First-principles data

intermetallic Zr2MoCu in No. 225
functional: PET-OMAD-S (machine-learned potential)
lowest optical phonon frequency at Γ (imaginary shown as negative): 148.6 cm⁻¹

PtPdCo2 in Cmmm
functional: PET-OMat-S (machine-learned potential)
average volume per atom: 13.4 Å^3/atom

ZrTiVN3 in Imm2
functional: MACE-MPA-0 (machine-learned potential)
B_0: 236 GPa

tantalum niobium silver chloride (TaNbAgCl12) in No. 1
functional: BEEF-vdW
remark: doubtful: the average over energy may be far from the value at the Fermi level itself, and can even change the other way
DOS within ~0.4 eV of E_F: 0.224 states/eV per atom

akimotoite (magnesium metasilicate) in No. 148
functional: rigid-ion Morse (force field)
average volume per atom: 9.3 Å^3/atom
experiment: volume = 8.75 Å³/atom (diffraction)

ilmenite-type calcium metastannate, (0001) plane strained biaxially by +2%, remaining dimensions unchanged
functional: DFT (PBEsol)
lowest optical phonon frequency at Γ (imaginary shown as negative): 146.5 cm⁻¹
average high-frequency dielectric constant: 4.000
direction-averaged n(0): 2.000
birefringence Δn (n_e − n_o): -0.119

GeTe2 (germanium ditelluride) in No. 92
functional: SevenNet-0 (machine-learned potential)
average volume per atom: 33.6 Å^3/atom

K2NaLiSSe in Pmm2, +0.5% biaxial strain in the (100) plane
functional: DFT (PBEsol)
remark: without LO-TO splitting
top zone-centre optical mode: 297 cm⁻¹